Simulation summary

## LuY₃O₃S₃ [Pm]
MACE-MPA-0 (machine-learned potential) results
bulk modulus: 60 GPa

## TaGe2 [P6222], (0001) surface, 9.0 Å film
DFT (PBEsol) results
density of states within about 0.2 eV of the Fermi level: 0.837 states/eV per atom

## NbTaNa₂O₆ [R3]
DFT (PBEsol) results
bulk modulus: 126 GPa

## SiH [P-3m1], two-dimensional crystal, layer count 5
PBE0@PBE results
electron affinity: 2.4 eV

## α-SnSe [Pnma], sheet, 3 layers
rev-vdW-DF2 results
calculated band gap: 0.8 eV
experiment: SnSe (alpha phase monolayer, staggered black-phosphorus type, Pnma): band gap = 2.12 eV (monolayer, film, 4.2 K, scanning tunneling spectroscopy)

## GaAl2PAs2 [I-4m2]
r2SCAN meta-GGA results
remark: doubtful
mean electron effective mass: 0.23 electron masses

## ZnMgY₄S₈ [F-43m]
DFT (PBEsol) results
bulk modulus: 69 GPa

## CrTiSi₂(100) slab [Imm2], 8.9 Å slab
DFT (PBE) results
remark: doubtful: it includes the strain energy of another functional's geometry
surface energy: 2.0 J/m²

## Pd₃CuNi₂Co₂ [Pmm2]
SevenNet-l3i5 (machine-learned potential) results
elastic Debye temperature: 346.8 K

## niobium oxide diiodide (NbOI₂) [C2], two-dimensional crystal, 1 monolayer
r²SCAN+D3(BJ) results
ionization potential: 5.5 eV

## Nb₂PbSrO₆ [Fm-3m]
AM05 results
density of states within about 0.4 eV of the Fermi level: 0.314 states/eV per atom

## Al₃Ga₃Sb₂P₄ [Cm]
DFT (PBEsol) results
formation energy: -0.3 eV per atom

## Na2LiRh3O6 [C2/m], (010) surface, 9.4 Å film
SevenNet-l3i5 (machine-learned potential) results
surface energy: 1.3 J/m²

## C1b PtMnSb
DFT (PBE) results
density of states within about 0.2 eV of the Fermi level: 0.304 states/eV per atom
mean Fermi velocity: 7.070 10⁵ m/s
spin polarisation near the Fermi level: 65.66 %
largest spin moment on one atom: 3.875 μB
experiment: ordered moment = 4.02 μB (half-Heusler, for Mn, spin moment only, XMCD sum rules)

## Al2In2P2AsSb [Pmm2]
DFT (PBE) results
mean distance from Al to its 4 nearest neighbours: 2.509 Å

## AlGa₂InAs₄ [R3m], Zn-on-Ga substitution (site 1 of 4), sublattice concentration 1/12
r2SCAN meta-GGA results
substitution energy: 0.8 eV